First-principles data

| Formula | Symmetry | lab value | Theory | Result |
|---|---|---|---|---|
| GaSiO<sub>3</sub> | I4<sub>1</sub>/a | - | HSE06 | calculated lowest direct bandgap 4.43 eV; calculated E<sub>g</sub>^SOC 4.41 eV |
| lanthanum gallium oxide (La<sub>4</sub>Ga<sub>6</sub>O<sub>15</sub>) | Ima2 | - | r2SCAN | calculated lowest direct bandgap 3.71 eV |
| rubidium lithium niobium selenide (Rb<sub>2</sub>LiNbSe<sub>4</sub>) | Fddd | - | HSE06 | calculated lowest direct bandgap 2.63 eV |
| silver mercury oxide (Ag<sub>2</sub>HgO<sub>2</sub>) | P4<sub>3</sub>2<sub>1</sub>2 | - | HSE06 | calculated lowest direct bandgap 1.46 eV; calculated E<sub>g</sub>^SOC 1.45 eV; density 8.61 g/cm³; signed distance to the hull of all other phases (positive above) 9 meV per atom |
| Ca3SbN | Pm-3m | - | HSE06 | calculated lowest direct bandgap 1.10 eV |
| Ba5Ta4O15 | P-3m1 | - | HSE06 | calculated lowest direct bandgap 4.67 eV; density 7.96 g/cm³; signed distance to the hull of all other phases (positive above) -17 meV per atom |
| cesium thallium manganese chloride (CsTlMnCl<sub>4</sub>) | P2<sub>1</sub>/m | - | r2SCAN+U+rVV10 | calculated lowest direct bandgap 4.08 eV; calculated E<sub>g</sub>^SOC 3.52 eV |
| Bi(TeO<sub>3</sub>)I | P2<sub>1</sub>/c | - | HSE06 | calculated lowest direct bandgap 3.37 eV |
| silver magnesium indium sulfide (AgMg<sub>2</sub>InS<sub>4</sub>) | Cm | - | HSE06 | calculated lowest direct bandgap 1.75 eV |
| Ac5Pd2O12 | C2/m | - | HSE06 | calculated lowest direct bandgap 0.25 eV |
| Bi2SnSe4 | R-3m | - | HSE06 | calculated lowest direct bandgap 0.61 eV |
| barium yttrium gallium telluride (Ba<sub>2</sub>YGaTe<sub>5</sub>) | Cmc2<sub>1</sub> | band gap = 1.08 eV (powder, diffuse reflectance) | HSE06 | calculated lowest direct bandgap 1.08 eV |